Compound & Space group & System & Functional & Remark & Result & experimental value \\
\hline
(010) orthorhombic Sr$_{2}$Ir$_{2}$CuSi$_{3}$ surface & Amm2, No. 38 & 10.5 Å film & BEEF-vdW & - & calculated energy gap 0.00 eV & - \\
tetragonal Sr$_{2}$Ir$_{4}$ZnSn$_{3}$ & P-4m2, No. 115 & neutral vacancy on the Sn sublattice (VSn) (4-fold site), 30-atom cell, from the pure elements & AM05 & doubtful: it includes the strain energy of another functional's geometry & energy of formation 2.92 eV & - \\
Fe5Ga & C2/m & (100) surface, 10.4 Å film & PBEsol+DMFT & - & calculated energy gap 0.00 eV & - \\
orthorhombic La$_{2}$O$_{3}$ & Pnma, No. 62 & - & DFT (r2SCAN) & - & enthalpy of formation -3.68 eV/atom & La2O3 (A-type hexagonal, P-3m1): formation enthalpy -1793.7 kJ/mol \\
ScGa2CrO6 & R3 & - & DFT (PBEsol) & - & average volume per atom 10.2 Å³ per atom & - \\
V2Al3 & P4132 & (001) surface, 6.6 Å film & DFT (r2SCAN) & - & electronic DOS in a window of about ±0.2 eV centered on the Fermi energy 0.869 states/eV per atom & - \\
(001) tetragonal Mo$_{5}$Al$_{3}$ surface & I4/mcm, No. 140 & 6.6 Å film & hybrid DFT (HSE06) & - & calculated energy gap 0.00 eV & - \\
orthorhombic ordered Ta$_{0.75}$Nb$_{0.25}$P & Imm2, No. 44 & - & DFT (r2SCAN) & - & electronic DOS in a window of about ±0.4 eV centered on the Fermi energy 0.197 states/eV per atom & - \\
CdSe & - & (10-10) slab, about 11 Å thick, with Te for the outermost Se & DFT (PBEsol) & - & ionization energy 5.10 eV & - \\
(100) tetragonal Ba$_{2}$InO$_{3}$Br surface & P4/nmm, No. 129 & 4.2 Å film & N12-SX & - & ionization energy 5.91 eV & - \\
rhombohedral Ca$_{2}$N & R-3m, No. 166 & - & DFT (r2SCAN) & - & electronic DOS in a window of about ±0.4 eV centered on the Fermi energy 0.269 states/eV per atom & - \\
monoclinic Li$_{8}$ZnCdN$_{4}$ & P2/m, No. 10 & - & hybrid DFT (HSE06) & doubtful: it includes the strain energy of another functional's geometry & ΔE$_{mix}$ vs. R-3m Li$_{4}$ZnN$_{2}$ and R-3m Li$_{4}$CdN$_{2}$ 6.865 meV/atom & - \\
(100) orthorhombic SrNiGe$_{2}$ surface & Cmmm, No. 65 & 10.3 Å film & hybrid DFT (HSE06) & - & calculated energy gap 0.00 eV & - \\
tetragonal Cu$_{2}$NiAsS$_{4}$ & I-42m, No. 121 & Mg replacing Ni (MgNi), 1 in 4 & MACE-MPA-0 (machine-learned potential) & - & energy of substitution -1.83 eV & - \\
α-V$_{2}$O$_{5}$ & - & Bi replacing vanadium (Bi$_{\mathrm{V}}$), 1 in 8 & hybrid DFT (HSE06) & doubtful: it relaxed to a cell whose proportions differ from the given one's by over 8% & energy of substitution 7.55 eV & - \\
tetragonal LiGaSe$_{2}$ & I-42d, No. 122 & - & hybrid DFT (HSE06) & - & average volume per atom 23.3 Å³ per atom & LiGaSe2 (Pna21): volume 22.98 Å³/atom (diffraction) \\
FeCo5 & P-3m1 & (10-10) surface, 10.2 Å film & HSE12s & doubtful: the cells may differ in a second way, such as a distortion that only some of them made, so their differences needn't come from the stated change & electronic DOS in a window of about ±0.2 eV centered on the Fermi energy 0.245 states/eV per atom; spin polarization around the Fermi energy -19.27 %; max. atomic spin moment m$_{s}$ 3.346 μB & - \\
(110) tetragonal Ru$_{3}$RhAl$_{4}$ surface & P4/mmm, No. 123 & 8.4 Å film & DFT (PBEsol) & - & electronic DOS in a window of about ±0.2 eV centered on the Fermi energy 0.802 states/eV per atom & - \\
orthorhombic AuHS & Aem2, No. 39 & isolated sheet, 3 layers & vdW-DF3-opt2 & - & energy of cleavage 0.36 J/m^2 & - \\
monoclinic Be$_{2}$Ge$_{2}$PAs$_{3}$ & C2, No. 5 & - & hybrid DFT (HSE06) & - & electron band mass 0.32 m₀ & - \\
(001) monoclinic IrNiO$_{4}$ surface & P2/c, No. 13 & 10.0 Å film & hybrid DFT (HSE06) & - & magnetic moment per atom 0.17 μB per atom & - \\
TaV2Ge6 & C222 & Zr substituting for V, 1 in 8 & DFT (r2SCAN) & - & a-axis length 4.897 angstrom; b-axis length 8.437 angstrom; c 6.668 angstrom; average of the 10 shortest interatomic distances from the doping site 2.804 angstrom; per-atom volume change ΔV/V$_{0}$ 1.958 % & - \\
rhombohedral YRhH$_{6}$ & R-3m, No. 166 & La replacing Y (LaY), 1 in 8 & r2SCAN+D3(BJ) & - & energy of substitution -0.49 eV & - \\
tetragonal Ba$_{2}$ZrTiO$_{6}$ & P4mm, No. 99 & Sb replacing Ti (SbTi), 1 in 4 & DFT (PBEsol) & doubtful & total spin magnetic moment of the cell 0.355 μB; max. atomic spin moment m$_{s}$ 0.133 μB & - \\
trigonal HfTiInN & P-3m1, No. 164 & neutral Hf-on-Ti antisite (HfTi), 32-atom cell & DFT (PBEsol) & - & electronic DOS in a window of about ±0.4 eV centered on the Fermi energy 0.420 states/eV per atom & - \\
MgLa2Cu3Zn4 & P-4m2 & neutral Zn vacancy (site 2 of 3), 40-atom cell & DFT (PBEsol) & - & electronic DOS in a window of about ±0.4 eV centered on the Fermi energy 0.691 states/eV per atom & - \\
orthorhombic ZrIBr$_{2}$ & Amm2, No. 38 & neutral Zr-on-I antisite (ZrI), 32-atom cell & HSE06+D3(BJ) & - & calculated largest spacing between adjacent energy levels near the Fermi level 0.235 eV; calculated E$_{gap}$ (HOMO-LUMO) 0.000 eV & - \\
WNi4 & I4/m & - & HSEsol & - & electronic DOS in a window of about ±0.4 eV centered on the Fermi energy 0.534 states/eV per atom & - \\
In₂SSeTe & Cm & sheet, 1 layer & DFT (LDA) & - & electronic DOS in a window of about ±0.2 eV centered on the Fermi energy 0.160 states/eV per atom & - \\
anatase (TiO$_{2}$) & - & Lu replacing Ti (LuTi), 1 in 10 & DFT (r2SCAN) & - & total spin magnetic moment of the cell 1 μB; max. atomic spin moment m$_{s}$ 0.158 μB & - \\
(11-20) beta-HCoO$_{2}$ surface & - & 11.4 Å film & PBEsol+U & - & magnetic moment per atom 0.88 μB per atom & - \\
wurtzite-stannite Cu$_{2}$CdSiS$_{4}$ & - & Sb replacing Si (SbSi), 1 in 4 & optB86b-vdW & doubtful: the moment doesn't fit the electron count, so bands are partly filled on this k-mesh & total spin magnetic moment of the cell 0.844 μB; max. atomic spin moment m$_{s}$ 0.117 μB & - \\